{"formula": "Bi2Sb2F15", "sg": "P1", "xc": "HSEsol", "average volume per atom [Å³ per atom]": 17}
{"formula": "SrMnO3", "sg": "Pnma", "xc": "r2SCAN meta-GGA", "maximum on-site magnetic moment [Bohr magnetons]": 2.40, "μ0M [T]": 0.00, "energy change from FM to the most stable non-FM ordering [meV per magnetic atom]": -143, "experiment": "SrMnO3 (cubic perovskite, Pm-3m): ordered moment = 2.6 μB (for Mn)"}
{"formula": "Mg8V15AsO31N", "sg": "P1", "xc": "r2SCAN+U", "mass density [g/cc]": 4.28, "signed distance to the hull of all other phases (positive above) [meV/atom]": 45}
{"formula": "Zr7RhIn2", "sg": "P4/mmm", "xc": "r2SCAN meta-GGA", "mass density [g/cc]": 7.55, "signed distance to the hull of all other phases (positive above) [meV/atom]": 30, "E_coh [eV/atom]": 5.38, "density of states at the Fermi level [per eV per atom]": 0.69}
{"formula": "Ba3Sc2Te2O12 (211)", "sg": "Pn-3m", "xc": "r2SCAN meta-GGA", "remark": "may be polar", "surface energy per unit area [J/m^2]": 1.4}
{"formula": "Au3TaTe4 (100)", "sg": "P-43m", "xc": "r2SCAN+rVV10", "surface energy per unit area [J/m^2]": 0.4}
{"formula": "Sc3TaN4", "sg": "Cmmm", "case": "(201) surface", "xc": "r2SCAN meta-GGA", "remark": "on (201), N next to Ta, H to N", "energy of dissociatively adsorbed NH3 with adjacent fragments, using the r²SCAN functional [eV]": -0.33}
{"formula": "antiperovskite Sr3SnO", "sg": "Pm-3m", "case": "start: HSE06", "xc": "GW (G0W0 from HSE06)", "computed E_gap [eV]": 0.4}
{"formula": "Sr2LaMoO5N (110)", "sg": "Cmc2_1", "xc": "r2SCAN meta-GGA", "E_vac − E_VBM [eV]": 5.0}
{"formula": "Ag2VO2(AsO4)", "sg": "P-1", "xc": "r2SCAN meta-GGA", "net magnetic moment μ [μ_B/atom]": 0.0}
{"formula": "AcThO2N", "sg": "P-3m1", "xc": "r2SCAN+rVV10", "modulus of rigidity (G) [GPa]": 44, "Young's modulus E [GPa]": 118}
{"formula": "Ni3SnGe2", "sg": "P6/mmm", "xc": "DFT-LDA", "mass density [g/cc]": 8.58, "signed distance to the hull of all other phases (positive above) [meV/atom]": 49, "density of states at the Fermi level [per eV per atom]": 0.56}
{"formula": "NaAgAl2(CO3)2(OH)4", "sg": "C2/m", "xc": "HSE06 hybrid DFT", "computed smallest valence-to-conduction band separation at the same k-point [eV]": 5.30, "computed energy gap including spin-orbit interaction [eV]": 5.08}
{"formula": "Pt8Te", "sg": "P-3m1", "xc": "r2SCAN+rVV10", "mass density [g/cc]": 17.14, "signed distance to the hull of all other phases (positive above) [meV/atom]": 158, "E_coh [eV/atom]": 5.64, "density of states at the Fermi level [per eV per atom]": 1.32}
{"formula": "AgMgBeAlTe4", "sg": "P3m1", "xc": "HSE06 hybrid DFT", "computed E_gap [eV]": 0.7}
{"formula": "C15 CaAl2", "xc": "r2SCAN meta-GGA", "B0 [GPa]": 61, "experiment": "bulk modulus = 47 GPa"}
{"formula": "IrSn3", "sg": "Cmce", "xc": "r2SCAN meta-GGA", "modulus of rigidity (G) [GPa]": 56.8, "Young's modulus E [GPa]": 143}
{"formula": "CsGaS2-mC16", "sg": "C2/c", "xc": "an optimally tuned hybrid with spin-orbit coupling", "computed E_gap [eV]": 5.3}
{"formula": "Ba2EuReO6", "sg": "Fm-3m", "xc": "r2SCAN meta-GGA", "average volume per atom [Å³ per atom]": 15}
{"formula": "Zr3Ru2OsB3 (311)", "sg": "Pmma", "xc": "r2SCAN meta-GGA", "electron work function [eV]": 4.0}
{"formula": "CuGa15As15I (010)", "sg": "Cm", "xc": "r2SCAN meta-GGA", "surface energy per unit area [J/m^2]": 0.6}
{"formula": "enargite (Cu3AsS4)", "xc": "HSE06 hybrid DFT", "average volume per atom [Å³ per atom]": 18, "experiment": "volume = 18.37 Å³/atom (diffraction)"}
{"formula": "CaYZnSbO6", "sg": "Pc", "xc": "r2SCAN+rVV10", "modulus of rigidity (G) [GPa]": 67, "Young's modulus E [GPa]": 177}
{"formula": "MnFe2Co", "sg": "I4/mmm", "case": "(110) surface", "xc": "r2SCAN meta-GGA", "surface energy per unit area [J/m^2]": 2.5}
{"formula": "NbNi4IrCuTe2 (100)", "sg": "C2/m", "xc": "r2SCAN meta-GGA", "remark": "on (100), next to Ni", "r2SCAN activation energy for dissociation of adsorbed H2O [eV]": 1.77, "r2SCAN activation energy for H2O dissociation from the gas phase [eV]": 1.37, "energy of dissociatively adsorbed H2O with adjacent fragments, using the r²SCAN functional [eV]": 0.70, "transition-state (TS) energy for H2O splitting at the r2SCAN level [eV]": 1.37}
{"formula": "Ta2IrPtGaGe", "sg": "R3m", "case": "(11-20) surface", "xc": "r2SCAN meta-GGA", "electron work function [eV]": 4.5}
{"formula": "ordered SrHf0.5Zr0.5O3", "sg": "P2_1/c", "xc": "r2SCAN meta-GGA", "modulus of rigidity (G) [GPa]": 93, "Young's modulus E [GPa]": 235}
{"formula": "Pt2TiO6", "sg": "P4_2/mnm", "xc": "r2SCAN meta-GGA", "net magnetic moment μ [μ_B/atom]": 0.0}
{"formula": "ZnGaON", "sg": "Pmn2_1", "xc": "r2SCAN meta-GGA", "B0 [GPa]": 162}
{"formula": "CdF2", "sg": "P4_2/mnm", "xc": "r2SCAN+rVV10", "mh* along the lightest direction [mₑ]": 2.12, "maximum eigenvalue of the hole effective-mass tensor [mₑ]": 3.26, "abs(Ev↑ − Ev↓) [eV]": 0.00, "energy separation to the next band at the valence band maximum [eV]": 0.36}
{"formula": "MgInAlTe4", "sg": "I-4", "case": "(102) surface", "xc": "r2SCAN+rVV10", "surface energy per unit area [J/m^2]": 0.5}
{"formula": "BeAl2C2", "sg": "I-42d", "xc": "r2SCAN meta-GGA", "net magnetic moment μ [μ_B/atom]": 0.0}